According to PET-OMat-S (machine-learned potential), Cu4Si2Te5S (Cm, #8) has a V/N of 24.9 Å³/atom.
At the r²SCAN+SOC level, CdGeBi2 (I-42d) shows a V/N of 35.3 Å³/atom.
According to PBEsol, Ba3OSe2 (P-3m1, #164) has a V/N of 29.7 Å³/atom.
At the PBEsol level, BaRhAsO6 (P312) shows a V/N of 14.1 Å³/atom.
According to r²SCAN, V2MoSi (P42/mmc, #131) has a V/N of 13.4 Å³/atom.
According to PET-OMat-S (machine-learned potential), CdHgSTe (Pm, #6) has a V/N of 31.4 Å³/atom.
According to HSE12+SOC, Cu3Au-type VIr3 (at 3 GPa) has a V/N of 13.5 Å³/atom. When VIr3 (Pm-3m) at ambient pressure is measured, the volume is 13.83 Å³/atom (diffraction).
At the PET-OMAD-S (machine-learned potential) level, Cu (-2% uniaxial strain along [001]) shows a V/N of 11.3 Å³/atom. Experiment gives unstrained Cu (Fm-3m) a volume of 11.81 Å³/atom (diffraction).
According to r²SCAN, Sc2GaN3 (Immm) (+2.4% biaxial strain in the (001) plane) has a V/N of 11.3 Å³/atom.
At the LDA level, B2NP (Pmc21, #26) (+2.4% biaxial strain in the (001) plane) shows a V/N of 8.8 Å³/atom.
According to LDA, B2 NiMn (+1.5% uniaxial strain along [111]) has a V/N of 11.5 Å³/atom. Experimentally, unstrained NiMn (Pm-3m) has a volume of 13.23 Å³/atom (diffraction).
According to HSE06, Zr2VN3 (Immm) has a V/N of 11.3 Å³/atom.